First-principles data

r2SCAN run on Co3SeS (R3) finished: largest atomic magnetic moment = 1.78 μB, saturation magnetisation μ_0M_s = 0.00 T, energy advantage of parallel spin alignment over the best alternative arrangement = -93 meV per magnetic atom
r2SCAN run on PaSiSe (Pnma) finished: largest atomic magnetic moment = 0.67 μB, saturation magnetisation μ_0M_s = 0.00 T, energy advantage of parallel spin alignment over the best alternative arrangement = -16 meV per magnetic atom
r2SCAN run on MnCuGe (P-62m) finished: largest atomic magnetic moment = 3.95 μB, saturation magnetisation μ_0M_s = 1.04 T, magnitude of the spin polarisation P at the Fermi energy = 18 %, energy advantage of parallel spin alignment over the best alternative arrangement = 12 meV per magnetic atom
r2SCAN run on CuAs2O4 (copper(II) metaarsenite) (P42/mbc) finished: largest atomic magnetic moment = 0.69 μB, saturation magnetisation μ_0M_s = 0.11 T, energy advantage of parallel spin alignment over the best alternative arrangement = 1 meV per magnetic atom [expt.: saturation moment per atom 0.15 μB (tetragonal trippkeite (schafarzikite type), 1.85 K, SQUID magnetization)]
r2SCAN+rVV10 run on TiBr3 (titanium(III) bromide) (Fddd) finished: largest atomic magnetic moment = 0.83 μB, saturation magnetisation μ_0M_s = 0.00 T
r2SCAN run on Co2ZrGe (P63/mmc) finished: largest atomic magnetic moment = 1.29 μB, saturation magnetisation μ_0M_s = 0.00 T, magnitude of the spin polarisation P at the Fermi energy = 0.00 %, energy advantage of parallel spin alignment over the best alternative arrangement = -62 meV per magnetic atom
HSE06 run on NaReO3 (P21/m) finished: largest atomic magnetic moment = 0.39 μB, saturation magnetisation μ_0M_s = 0.00 T
r2SCAN run on MgCr2Pt9 (P4/mmm) finished: largest atomic magnetic moment = 3.08 μB, saturation magnetisation μ_0M_s = 0.00 T, magnitude of the spin polarisation P at the Fermi energy = 0.00 %, energy advantage of parallel spin alignment over the best alternative arrangement = -8 meV per magnetic atom
r2SCAN run on Li17MnN6 (Immm) finished: largest atomic magnetic moment = 3.18 μB, saturation magnetisation μ_0M_s = 0.00 T, energy advantage of parallel spin alignment over the best alternative arrangement = -6 meV per magnetic atom
PBEsol run on Cr2MnC2 (Cmcm) (remark: the magnetic order is undecided) finished: largest atomic magnetic moment = 0.45 μB, saturation magnetisation μ_0M_s = 0.15 T, magnitude of the spin polarisation P at the Fermi energy = 9 %, energy advantage of parallel spin alignment over the best alternative arrangement = 3 meV per magnetic atom
r2SCAN run on Mo3Co2Si3 (P63/mcm) finished: largest atomic magnetic moment = 1.11 μB, saturation magnetisation μ_0M_s = 0.21 T, magnitude of the spin polarisation P at the Fermi energy = 38 %, energy advantage of parallel spin alignment over the best alternative arrangement = 11 meV per magnetic atom
r2SCAN run on MnIrP (Pnma) finished: largest atomic magnetic moment = 3.66 μB, saturation magnetisation μ_0M_s = 1.01 T, magnitude of the spin polarisation P at the Fermi energy = 2 %, energy advantage of parallel spin alignment over the best alternative arrangement = 51 meV per magnetic atom
r2SCAN+D4 run on Lu2YC (P63mc) (remark: the magnetic order is undecided) finished: largest atomic magnetic moment = 0.36 μB, saturation magnetisation μ_0M_s = 0.07 T, magnitude of the spin polarisation P at the Fermi energy = 13 %, energy advantage of parallel spin alignment over the best alternative arrangement = 1 meV per magnetic atom
r2SCAN run on RhV3S4 (C2/m) finished: largest atomic magnetic moment = 2.24 μB, saturation magnetisation μ_0M_s = 0.00 T
HSE06 run on MnSn2O5 (Cc) finished: largest atomic magnetic moment = 4.05 μB, saturation magnetisation μ_0M_s = 0.00 T, energy advantage of parallel spin alignment over the best alternative arrangement = -10 meV per magnetic atom
r2SCAN run on MgNbO3 (R3c) finished: largest atomic magnetic moment = 0.50 μB, saturation magnetisation μ_0M_s = 0.21 T, magnitude of the spin polarisation P at the Fermi energy = 100 %, energy advantage of parallel spin alignment over the best alternative arrangement = 47 meV per magnetic atom